AgZnPO4 (P21/c): theory against experiment

### Volume
| source | value | notes |
|---|---|---|
| DFT (r2SCAN) | 14.03 Å³/atom | calculated |
| expt. | 14.08 Å³/atom | 296 K, diffraction |